First-principles data

When substitutional vanadium on the Mo site in ordered W₀.₅Mo₀.₅S₂ in #187 (1 of 4 replaced) is calculated with rev-vdW-DF2, the substitution energy is 0.0 eV.
When α-germanium monoselenide is calculated with LDA, the mean atomic volume is 21 Å³/atom. When it is measured, the volume is 22.91 Å³/atom (diffraction).
We ran LDA on the (111) surface of fcc copper (film thickness 6.2 Å) (remark: doubtful: it includes the strain energy of another functional's geometry) and found that its surface energy per unit area is 1.8 J/m2. Experimentally, Cu (Fm-3m) has a mean surface energy of 1.67 J/m² (solid-vapour, used for boundary data at 1065 C).
When neutral Va_V in VMoN₂ in #194 (cell size N_atoms = 32) is calculated with r2SCAN, the D(E) averaged from about 0.4 eV below to about 0.4 eV above EF is 0.336 states/eV per atom, the near-EF spin polarization is 3.51 % and the max. atomic spin moment ms is 0.639 Bohr magnetons.
When the (10-10) surface of α-lithium iodate (film thickness 14.0 Å) is calculated with PBEsol, the mean nearest-neighbour distance is 1.873 Å, the separation of the film's two opposite outermost atomic planes is 14.27 Å and the min. internuclear distance is 1.805 Å.
We ran PBEsol on TlInTe₅ in #82 and found that its lattice constant a is 7.985 Å and its cell length c is 7.350 Å.
When neutral Nᵢ in ordered W₀.₂₅Mo₀.₇₅N in #187 (cell size N_atoms = 32) is calculated with r2SCAN, the D(E) averaged from about 0.4 eV below to about 0.4 eV above EF is 0.349 states/eV per atom.
We ran SevenNet-l3i5+D3(BJ) (machine-learned potential) on zircon-type scandium orthophosphate in #141 and found that its heat of formation is -3.0 eV atom⁻¹.